First-principles data

- CsSnI3 in P4/mbm: DFT (PBE) cell length a 8.755 Å, c 6.392 Å, theoretical density 4.286 g/cm3, mean nearest-neighbour distance 3.342 Å; vs experimental value: a = 8.718, c = 6.191 Å (tetragonal perovskite, 350 K)
- InGaS$_{3}$ in C2/m: r2SCAN meta-GGA cell length a 16.46 Å, lattice constant b 3.774 Å, c 7.188 Å, theoretical density 4.268 g/cm3, mean nearest-neighbour distance 2.339 Å, cell angle beta (conventional cell) 101.9 deg
- ordered Sn$_{0.125}$Ge$_{0.125}$Si$_{0.75}$ in P$\bar{4}$2m, +2.25% uniaxial strain along [110]: DFT (PBE) cell length a 5.703 Å, c 5.605 Å, theoretical density 3.278 g/cm3, mean nearest-neighbour distance 2.428 Å, shortest Ge–neighbor distance in the first coordination shell 2.441 Å, maximum distance from Ge to its first-shell neighbors 2.459 Å
- BaPbZr$_{2}$O$_{6}$ in P4/mmm, +1% biaxial strain in the (001) plane: DFT (PBE) cell length a 4.252 Å, c 8.367 Å, theoretical density 6.839 g/cm3, mean nearest-neighbour distance 2.279 Å, shortest Pb–neighbor distance in the first coordination shell 2.974 Å, maximum distance from Pb to its first-shell neighbors 3.007 Å
- GaBNAs in P3m1, at 1 GPa: rev-vdW-DF2 cell length a 2.649 Å, c 9.133 Å, theoretical density 5.069 g/cm3, mean nearest-neighbour distance 2.090 Å, shortest Ga–neighbor distance in the first coordination shell 2.649 Å, maximum distance from Ga to its first-shell neighbors 2.899 Å
- Mo$_{3}$Ru$_{3}$P$_{2}$ in Pm, at 4 GPa: DFT (PBEsol) cell length a 5.018 Å, lattice constant b 2.941 Å, c 7.488 Å, theoretical density 9.811 g/cm3, mean nearest-neighbour distance 2.417 Å, shortest Ru–neighbor distance in the first coordination shell 2.298 Å
- ordered Sn$_{0.25}$Ge$_{0.5}$Si$_{0.25}$O$_{2}$ in P3, at 15 GPa: DFT (PBE) cell length a 4.798 Å, c 9.077 Å, theoretical density 3.854 g/cm3, mean nearest-neighbour distance 1.677 Å, shortest Si–neighbor distance in the first coordination shell 1.576 Å, maximum distance from Si to its first-shell neighbors 1.613 Å
- Li$_{5}$NiOF$_{5}$ in P4/mmm: PBE+U cell length a 2.895 Å, c 12.35 Å
- Mg$_{17}$Ho$_{2}$Co$_{4}$ in I$\bar{4}$2m: DFT (PBE) cell length a 9.861 Å, c 9.846 Å
- ordered Zr$_{0.25}$Ti$_{0.75}$MoSi$_{2}$ in C2, -0.75% uniaxial strain along [100]: DFT (PBEsol) cell length a 5.867 Å, lattice constant b 10.29 Å, c 8.440 Å, theoretical density 5.864 g/cm3, mean nearest-neighbour distance 2.564 Å, shortest Mo–neighbor distance in the first coordination shell 2.530 Å
- TiVSiGe in Pmm2, +1.2% biaxial strain in the (001) plane: DFT (PBE) cell length a 3.277 Å, lattice constant b 7.966 Å, c 4.582 Å, theoretical density 5.539 g/cm3, mean nearest-neighbour distance 2.598 Å, shortest Ge–neighbor distance in the first coordination shell 2.588 Å
- TiSnSe$_{4}$ in Imma: DFT (PBEsol) cell length a 7.013 Å, lattice constant b 7.681 Å, c 10.73 Å, theoretical density 5.544 g/cm3, mean nearest-neighbour distance 2.584 Å, shortest Sn–neighbor distance in the first coordination shell 2.706 Å
- NbWV$_{2}$O$_{8}$ in Cmm2, spins ferromagnetic: DFT (PBEsol) cell length a 6.622 Å, lattice constant b 6.690 Å, c 5.717 Å, theoretical density 6.643 g/cm3, mean nearest-neighbour distance 1.937 Å
- LaYAl2O6 in R32: DFT (PBE) cell length a 5.362 Å, c 13.00 Å, theoretical density 5.813 g/cm3, mean nearest-neighbour distance 2.003 Å, shortest Al–neighbor distance in the first coordination shell 1.907 Å, maximum distance from Al to its first-shell neighbors 1.932 Å
- RuNiGe2 in P21/m, +2.4% biaxial strain in the (001) plane: DFT (PBEsol) cell length a 5.795 Å, lattice constant b 3.178 Å, c 6.165 Å, theoretical density 8.923 g/cm3, mean nearest-neighbour distance 2.410 Å, shortest Ni–neighbor distance in the first coordination shell 2.383 Å
- Pd2CuAl in P-6m2, at 4 GPa: r2SCAN meta-GGA cell length a 2.776 Å, c 16.49 Å, theoretical density 9.151 g/cm3, mean nearest-neighbour distance 2.535 Å
- HfSnO4 in Cmmm: DFT (PBEsol) cell length a 6.774 Å, lattice constant b 6.825 Å, c 3.195 Å, theoretical density 8.122 g/cm3, mean nearest-neighbour distance 2.073 Å, shortest Sn–neighbor distance in the first coordination shell 2.073 Å
- NbMnSi in P-62m: DFT (PBEsol) cell length a 6.367 Å, c 3.434 Å, theoretical density 7.271 g/cm3, mean nearest-neighbour distance 2.436 Å; vs experimental value: a = 6.416, c = 3.553 Å (Fe2P type, 293 K)
- Hf4N3 in I4/mmm: r2SCAN meta-GGA cell length a 4.515 Å, c 9.088 Å, theoretical density 13.55 g/cm3, mean nearest-neighbour distance 2.225 Å, shortest Hf–neighbor distance in the first coordination shell 2.181 Å, maximum distance from Hf to its first-shell neighbors 2.272 Å
- ordered Cd$_{0.75}$Zn$_{0.25}$S$_{0.25}$Se$_{0.75}$ in Cm, +2% biaxial strain in the (001) plane: DFT (PBEsol) cell length a 15.82 Å, lattice constant b 4.234 Å, c 7.153 Å, theoretical density 5.319 g/cm3, mean nearest-neighbour distance 2.522 Å, shortest Zn–neighbor distance in the first coordination shell 2.454 Å
- antimony(III) selenide in Pnma, +1% biaxial strain in the (100) plane: PBE+D3(BJ) cell length a 11.57 Å, lattice constant b 4.027 Å, c 11.44 Å, theoretical density 5.987 g/cm3, mean nearest-neighbour distance 2.688 Å, shortest Sb–neighbor distance in the first coordination shell 2.635 Å; vs experimental value: Sb2Se3 (orthorhombic, Pnma): a = 11.741, b = 3.962, c = 11.585 Å (40 K, Pnma setting, powder XRD, on the paper's own axes); unstrained Sb2Se3 (orthorhombic, Pnma): density 5.81 g/cm³ (298 K)
- Ni2Ge in Pnma: DFT (PBEsol) cell length a 5.047 Å, lattice constant b 3.787 Å, c 7.184 Å, theoretical density 9.191 g/cm3, mean nearest-neighbour distance 2.359 Å
- In2GaPAs2 in P3m1, +2% uniaxial strain along [0001]: DFT (PBEsol) cell length a 4.138 Å, c 10.41 Å, theoretical density 5.165 g/cm3, mean nearest-neighbour distance 2.522 Å, shortest In–neighbor distance in the first coordination shell 2.552 Å, maximum distance from In to its first-shell neighbors 2.670 Å
- AgCuCl$_{2}$ in R$\bar{3}$m: DFT (PBEsol) cell length a 3.582 Å, c 19.16 Å, theoretical density 5.669 g/cm3, mean nearest-neighbour distance 2.556 Å
- NbWSe$_{4}$ in Cm: rev-vdW-DF2 cell length a 12.89 Å, lattice constant b 3.383 Å, c 5.855 Å, theoretical density 7.798 g/cm3, mean nearest-neighbour distance 2.558 Å, cell angle beta (conventional cell) 98.72 deg
- Ta$_{2}$NbN$_{3}$ in Cm, -0.8% biaxial strain in the (001) plane: DFT (PBE) cell length a 7.664 Å, lattice constant b 2.931 Å, c 5.904 Å, theoretical density 12.71 g/cm3, mean nearest-neighbour distance 2.219 Å, shortest Ta–neighbor distance in the first coordination shell 2.215 Å
- LaLuAl$_{2}$O$_{6}$ in I$\bar{4}$2m, +1.2% uniaxial strain along [001]: DFT (PBE) cell length a 5.272 Å, c 7.653 Å, theoretical density 7.243 g/cm3, mean nearest-neighbour distance 2.011 Å, shortest Al–neighbor distance in the first coordination shell 1.913 Å, maximum distance from Al to its first-shell neighbors 1.916 Å
- LaPt2Ge2 in I4/mmm, at 8 GPa: DFT-LDA cell length a 4.236 Å, c 9.894 Å, theoretical density 12.61 g/cm3, mean nearest-neighbour distance 2.597 Å, average distance from the Pt site to its 4 nearest neighbors 2.469 Å; vs experimental value: LaPt2Ge2 (CeAl2Ga2 type, I4/mmm) at ambient pressure: a = 4.412, c = 9.923 Å
- Sc$_{4}$InGaN$_{6}$ in Pm: DFT (PBEsol) cell length a 5.451 Å, lattice constant b 3.168 Å, c 7.731 Å, theoretical density 5.579 g/cm3, mean nearest-neighbour distance 2.197 Å, cell angle beta (conventional cell) 90.96 deg
- MoAsI in R3m, +1% uniaxial strain along [1-100]: PBE+D3(BJ) cell length a 3.428 Å, c 19.01 Å, theoretical density 7.714 g/cm3, mean nearest-neighbour distance 2.621 Å, shortest As–neighbor distance in the first coordination shell 2.553 Å, maximum distance from As to its first-shell neighbors 2.559 Å
- 1T-PtSe2 in P-3m1: PBE+D3(BJ) cell length a 3.771 Å, c 4.818 Å, theoretical density 9.879 g/cm3, mean nearest-neighbour distance 2.526 Å; vs experimental value: a = 3.72, c = 5.06 Å (CdI2 type (C6)), density 9.53 g/cm³
- K$_{2}$Bi$_{2}$Co$_{2}$O$_{7}$ in C2/m: PBE+U cell length a 10.19 Å, lattice constant b 6.041 Å, c 8.349 Å, cell angle beta (conventional cell) 92.50 deg